* Pd2P (111) (Fm-3m), 13.0-Å-thick slab: HSE calculated energy gap 0.00 eV
* AgBaO2 (P4/mmm), Au incorporated on the Ag sublattice (Au_Ag) (site 1 of 2), 25% Au substitution: r²SCAN cell parameter a 4.289 angstrom, lattice constant c 3.662 angstrom, mean dopant–neighbour distance over the 4 closest atoms 2.038 angstrom, lattice volume change on a per-atom basis 0.622 %
* stannic sulfide (I-42d), Al incorporated on the Sn sublattice (Al_Sn), site fraction 1/10: PBEsol+D3 total spin moment per cell 0.980 Bohr magnetons, maximum site-projected spin moment 0.132 Bohr magnetons
* ZnAgCr4S8 (F-43m): LDA density of states within about 0.4 eV of the Fermi energy 0.390 states/eV per atom, spin polarisation near the Fermi level 84.54 %, maximum site-projected spin moment 2.533 Bohr magnetons
* high-pressure Ama2 LiBH4, Zn substituting for B, 1 in 8: GGA-PBEsol total spin moment per cell 1 Bohr magnetons, maximum site-projected spin moment 0.152 Bohr magnetons
* PdV5 (100) (C2/m), 17.7-Å-thick slab: r2SCAN+D3(BJ) density of states within about 0.2 eV of the Fermi energy 0.909 states/eV per atom
* Ga2AuPt (Pmc2_1): HSE atomic volume 16.8 Å³ per atom
* Mg3AuZn2 (P4/mmm), Cd substituting for Zn, 1 in 8: r²SCAN density of states within about 0.4 eV of the Fermi energy 0.272 states/eV per atom
* Th2Zn17-type Co17Y2, neutral Y vacancy defect (Vac_Y), 38-atom supercell: r²SCAN density of states within about 0.4 eV of the Fermi energy 0.882 states/eV per atom, spin polarisation near the Fermi level -67.49 %, total spin moment per cell 59.21 Bohr magnetons, maximum site-projected spin moment 2.030 Bohr magnetons
* ordered Rb0.5Li0.5Cl (100) (P4/nmm), 9.4-Å-thick slab: GGA-PBEsol IP 6.50 eV
* TiCa4N4 (P-1), Ta incorporated on the Ti sublattice (Ta_Ti), site fraction 1/4: r2SCAN+rVV10 substitution energy 0.83 eV
* tetragonal thallium monosulfide (I4/mcm): r²SCAN atomic volume 26.7 Å³ per atom [measured: volume = 25.76 Å³/atom (diffraction)]
* AlHf2Ge4 (P-4m2): optB88-vdW (remark: doubtful: it includes the strain energy of another functional's geometry) E_f -0.33 eV/atom
* NiGeO3 (0001) (R-3), 18.2-Å-thick slab: HISS maximum site-projected spin moment 1.772 Bohr magnetons
* CoUSrBaO6 (F-43m): GAM magnetization M 0.30 μ_B/atom
* Ni8PtCoMn2 (P2/m), Al incorporated on the Ni sublattice (Al_Ni) (site 2 of 5), 12.5% Al substitution: r²SCAN density of states within about 0.4 eV of the Fermi energy 0.718 states/eV per atom, spin polarisation near the Fermi level -48.42 %, total spin moment per cell 13.85 Bohr magnetons, maximum site-projected spin moment 3.653 Bohr magnetons